- Nb₁₀Ge₇ [P3̄1m, #162], H interstitial: DFT-r2SCAN binding energy of one added H atom 0.11 eV, volume that one added H atom takes up 1.1 Å³, change of the cell's net moment with one H atom added 0.00 μB
- LiNd₂Si₂ [P4/mbm, #127]: DFT-r2SCAN mean energy of a set of vacancies 1.94 eV
- Re₂N [P6₃/mmc, #194]: DFT-PBEsol density 18.95 g/cm³, energy above competing phases 29 meV/atom, states at Fermi level 0.37 per eV per atom
- YHf₃N₄ [P6₃/mmc, #194]: DFT-r2SCAN volume 12.2 Å³ per atom
- Ba16LaMn7O32 [C2/m]: r²SCAN+U density 6.28 g/cm³, energy above competing phases 36 meV/atom
- AgHg₂InTe₄ [I4̄2m, #121]: DFT-r2SCAN volume 34.8 Å³ per atom
- ordered V₂Ga₀.₅Al₀.₅N [P6̄m2, #187], (0001) facet: DFT-r2SCAN surface energy 2.47 J/m²
- Sr₂MnZrO₆ [Fm3̄m, #225]: DFT-HSE06 calculated band gap 3.47 eV
- ZrTe [P-6m2]: DFT-PBEsol shear modulus 62 GPa, Young's modulus 157 GPa
- Bi₇Cu₁₆CrO₃₂ [C2, #5]: r²SCAN+U largest atomic moment 2.39 μB, magnetisation 0.00 T, lead of parallel spins over the best other order -12 meV per magnetic atom
- BaZnGa₃ [I4mm, #107]: DFT-r2SCAN density 6.19 g/cm³, energy above competing phases 13 meV/atom, cohesive energy 2.85 eV/atom, states at Fermi level 0.39 per eV per atom
- Mg2HfZr2 [I4/mmm]: DFT-r2SCAN volume 22.7 Å³ per atom
- Ti₄NH [P3̄m1, #164], (0001) facet, sites: 2: RPA, on RPBE's structures adsorption energy of CO in the RPA -2.49 eV
- chalcopyrite AgInTe₂: DFT-HSE06 calculated least direct gap 0.98 eV, calculated band gap with spin-orbit coupling 0.75 eV [experimental value: smallest direct gap = 1.12 eV (300 K, absorption), band gap = 1.04 eV]
- 4H-Ag [P6₃/mmc, #194]: r²SCAN+rVV10 bulk modulus 113 GPa [experimental value: Ag (Fm-3m): bulk modulus = 105 GPa (adiabatic)]
- Hf2Ti3C4 [C2/m]: DFT-r2SCAN density 8.17 g/cm³, energy above competing phases 23 meV/atom, cohesive energy 7.33 eV/atom, states at Fermi level 0.33 per eV per atom